DFT results

LaNbO₄ (P4̄m2, tetragonal) / GW (G0W0@PBE) / computed VBM–CBM gap 2.3 eV [measured: LaNbO4 (monoclinic fergusonite, C2/c): band gap = 4.35 eV (powder, UV-vis diffuse reflectance)]